First-principles data

We ran HSE06 fit to orders, Monte Carlo on cubic Mg3NiO4 (magnesium nickel oxide) (Pm-3m, no. 221) (transition: Néel) and found that its Néel temperature T_N from a fit to HSE06 energies of magnetic orderings is 338 K.
When chalcopyrite zinc germanium dinitride is calculated with r²SCAN, the magnetization M is 0.00 μB/atom.
When tetragonal intermetallic SrPd2Pb2 (P4/nmm, no. 129) is calculated with r²SCAN, the magnetization M is 0.00 μB/atom.
When rhombohedral Sc4P3Te (R-3m, no. 166) is calculated with derived from r²SCAN and from the RPA on the volume (on r²SCAN's orbitals), the decrease in size with the random phase approximation is 1.1 %.
We ran r²SCAN on triclinic La2Mo4O15 (lanthanum molybdenum oxide) (P-1, no. 2) (ISPIN = 1) and found that its formation energy from the elements is -2.60 eV per atom.
When NbRuSi (Ima2) is calculated with r²SCAN, the ρ_calc is 8.40 g/cc, the signed distance to the hull of all other phases (positive above) is 20 meV atom⁻¹, the atomisation energy per atom is 6.51 eV per atom and the density of states at the Fermi level is 0.63 per eV per atom.
We ran r²SCAN on orthorhombic intermetallic Co5Al6 (Immm, no. 71) and found that its rigidity modulus is 112 GPa and its Young modulus is 268.8 GPa.
When monoclinic Li2B2Se5 (C2/c, no. 15) is calculated with G0W0 with the Wannier-Mott model (from r²SCAN) (remark: with the binding by the Wannier-Mott model), the lowest direct exciton energy (G0W0+BSE) is 2.99 eV.
When orthorhombic Ca4AsBr5 (Cmmm, no. 65) is calculated with r²SCAN, the cell volume per atom is 30.9 Å3/atom.
When Li2SrSiO4 (P3121) is calculated with r²SCAN, the K_0 is 96 GPa.
When the (001) surface of Ti4CO5 (C2/m) is calculated with r²SCAN, the specific surface energy is 0.86 J m⁻².
When the (211) facet of orthorhombic TiGe (titanium germanide) (Pnma, no. 62) is calculated with GGA-PBEsol, the specific surface energy is 1.56 J m⁻².
Experiment gives YSb (Fm-3m) a volume of 29.28 Å³/atom (diffraction). When rocksalt yttrium monoantimonide (Fm-3m, no. 225) is calculated with GGA-PBEsol, the cell volume per atom is 28.6 Å3/atom.
When the antiperovskite Co3SnC(111) surface is calculated with r²SCAN, the work function φ is 4.92 eV.
As measured, Sb2S3 (Pnma) has a cohesive energy of 3.12 eV per atom (heats of formation). When stibnite antimony(III) sulfide (Pnma, no. 62) is calculated with diffusion Monte Carlo on cohesion (with LDA's fixed nodes), the E_coh (DMC) is 3.112 eV per atom.
When the (10-2) facet of triclinic AgBi2F12 (silver bismuth fluoride) (P-1, no. 2) is calculated with r²SCAN+rVV10, the specific surface energy is 0.28 J m⁻².
As measured, Nb3Ir (Pm-3n) has a density of 11.52 g/cm³. We ran r²SCAN on cubic intermetallic Nb3Ir (Pm-3n, no. 223) and found that its ρ_calc is 11.46 g/cc, its signed distance to the hull of all other phases (positive above) is -115 meV atom⁻¹, its atomisation energy per atom is 7.09 eV per atom and its density of states at the Fermi level is 0.54 per eV per atom.
When TlSe-type thallium indium telluride is calculated with HSE06+D3, the formation energy from the elements is -0.44 eV per atom.
When cubic intermetallic Ta2CrOs (Fm-3m, no. 225) is calculated with r²SCAN, the cell volume per atom is 15.3 Å3/atom.
When La3Co2Ga3 (Cmcm) is calculated with r²SCAN+Gutzwiller, the m*/m_band (Gutzwiller approximation) is 1.16 and the Gutzwiller rms local moment √⟨m_z²⟩ at the most magnetic site is 1.42 Bohr magnetons.
When LaPdBi (F-43m) is calculated with the relaxation of a second structure type (r²SCAN+rVV10), the DFT energy gap difference (PbFCl-type minus starting phase) is -0.35 eV and the volume change on transformation to the PbFCl-type structure is -1.5 %.
When Cd2Ga2Se5 (P21) is calculated with r²SCAN+rVV10, the K_0 is 40 GPa.
We ran r²SCAN on the (101) facet of orthorhombic Nb2B3 (niobium boride) (Cmcm, no. 63) and found that its work function φ is 4.22 eV.
When the pyrochlore Ca2Ru2O7(311) surface is calculated with r²SCAN (remark: may be polar), the specific surface energy is 1.49 J m⁻².